DFT results

| Compound | Symmetry | System | Method | Remark | Ionisation energy [eV] | experimental value |
|---|---|---|---|---|---|---|
| Si | - | (001)-oriented surface, H-terminated 10.9 Å slab | PBEsol | - | 4.99 | - |
| GaAlN2 | P3m1 | (11-20) surface, 9.4 Å film | PBEsol+D3 | - | 5.82 | - |
| AgAlLi2N2 | Pmn2_1 | (100)-oriented surface, 8.0 Å thin film | HSE06@PBE | doubtful: the cells may differ in a second way, such as a distortion that only some of them made, so their differences needn't come from the stated change | 4.35 | - |
| Bi2SSeTe | R3m | two-dimensional (2D) nanosheet, 3-layer stack | PBEsol+D3(BJ) | doubtful | 4.98 | - |
| In5Sb4Bi | Imm2 | (100) surface, 7.0 Å film | PBEsol | - | 4.51 | - |
| AlN3Sc2 | I4/mmm | (110)-oriented surface, 4.4 Å thin film | r2SCANh | - | 4.06 | - |
| AuBiSr | P6_3/mmc | (11-20)-oriented surface, 9.8 Å thin film | PW91 | - | 3.89 | - |
| AgCuO | P4_322 | (100)-oriented surface, 4.4 Å thin film | PBEsol | - | 5.35 | - |
| HfWO4 | P21 | (100) surface, 9.8 Å film | rSCAN | - | 4.80 | - |
| wurtzite MgO | - | (11-20)-oriented surface, 8.3 Å thin film | r2SCAN+D4 | - | 5.81 | MgO (Fm-3m): ionisation energy 6.7 eV (MIES) |
| CdSe | - | (110) film, about 13 Å thick, with Te for the outermost Se | HSE06@PBE | - | 5.74 | - |
| ordered GaTe0.5Se0.5 | P-3m1 | two-dimensional (2D) nanosheet, 1L | r2SCAN+D4 | doubtful | 5.70 | - |
| rhombohedral S2W | - | two-dimensional (2D) nanosheet, 2-layer stack | rev-vdW-DF2 | doubtful | 5.57 | S2W (R3m): ionisation energy 5.74 eV (film, 1 layer) |
| CMg2OSr | - | film with its surfaces parallel to the (11-20) planes, ≈8-Å-thick layer with the outermost Sr substituted by Ca, indices in the ordered crystal's lattice basis | HSE06 | doubtful: the step to a band edge, which was taken from another method's bands, may not hold here | 3.23 | - |
| HgZn3S4 | Cm | (010) surface, 7.7 Å film | PBEsol | - | 6.05 | - |
| ordered Sc0.5In0.5N | R-3m | (10-10)-oriented surface, 3.8 Å thin film | PBE | - | 4.39 | - |
| Mg2O8Sn3 | C2/m | (100)-oriented surface, 14.8 Å thin film | PBE+D3(BJ) | - | 6.48 | - |
| ordered Si0.5Ge0.25Sn0.25 | R3m | (11-20)-oriented surface, H-terminated 8.1 Å slab | LDA | - | 4.64 | - |
| LiMgN | - | (101) film, about 12 Å thick, with Ag for the outermost Li | SCAN | - | 3.18 | - |
| SSeW | - | two-dimensional (2D) nanosheet | revPBE | doubtful | 5.70 | - |
| MgN2Sn | P3m1 | (11-20)-oriented surface, 6.8 Å thin film | LAK | - | 5.43 | - |
| HfO2 | - | (100) film, about 8 Å thick, with S for the outermost O | PBEsol | - | 6.58 | - |
| BiSb5Te9 | Cm | two-dimensional (2D) nanosheet, 2-layer stack | PBE+D3(BJ) | - | 4.69 | - |
| wurtzite ZnS | P63mc | (11-20) surface, 7.7 Å film | PBEsol | - | 6.30 | ZnS (phase not stated): ionisation energy 7.5 eV (photothreshold) |
| AsF6K | R-3 | (11-20)-oriented surface, 3.7 Å thin film | HSE06@PBE | - | 11.23 | - |
| GaInO3 | R-3 | (0001)-oriented surface, 14.3 Å thin film | PBEsol | - | 6.23 | - |
| MoSeTe | - | two-dimensional (2D) nanosheet | PBE | doubtful | 5.50 | - |
| α-cristobalite SiO2 | P41212 | (001) surface, 5.3 Å film | PBEsol | - | 7.69 | SiO2 (amorphous): ionisation energy 9.4 eV |
| BiSb3Se4Te2 | Pm | two-dimensional (2D) nanosheet, 1L | LDA | - | 5.66 | - |
| ordered Sb2S1.5Te1.5 | C2/m | (010)-oriented surface, 8.1 Å thin film | HSE06 | - | 5.21 | - |
| Se4SnTi | P2_1/m | two-dimensional (2D) nanosheet, 1L | LDA | - | 5.81 | - |
| ordered Hf0.5Zr0.5S2 | C2/m | two-dimensional (2D) nanosheet, 1L | HSE06@PBE | - | 6.91 | - |